We ran LDA on cubic Ga$_{2}$AuLi [Fm$\bar{3}$m] (remark: without LO-TO splitting) and found that its ω$_{max}$(Γ) is 303 cm-1.
We ran WC on a sheet of HfTe3 (remark: without LO-TO splitting) and found that its ω$_{max}$(Γ) is 194 cm-1.
When CuAu-ordered Ga$_{2}$PAs [P$\bar{4}$m2] is calculated with PBE (remark: without LO-TO splitting), the ω$_{max}$(Γ) is 331 cm-1.
When hexagonal tantalum phosphide [P$\bar{6}$m2] (at the lattice parameters of MoP) is calculated with PBEsol (remark: without LO-TO splitting), the ω$_{max}$(Γ) is 428 cm-1. As measured, unstrained TaP (I41md) has a highest zone-centre phonon of 411 cm⁻¹ (single crystal, Raman at room temperature).